Calculations on Ir$_{4}$NiPd$_{4}$ intermetallic (Imm2, no. 44) with r2SCAN meta-GGA yield a volume of 14.1 Å³/atom.

Calculations on Y$_{3}$Ru$_{2}$Ni intermetallic (P4/mmm, no. 123) with DFT (PBEsol) yield a volume of 18.8 Å³/atom.

Calculations on ε-dititanium nitride with DFT (PBEsol) yield a volume of 12.0 Å³/atom. When Ti2N (P42/mnm) is measured, the volume is 12.37 Å³/atom (diffraction).

With r2SCAN+rVV10, we obtain for PtNiZn$_{3}$ intermetallic (C2/c, no. 15) a volume of 13.0 Å³/atom.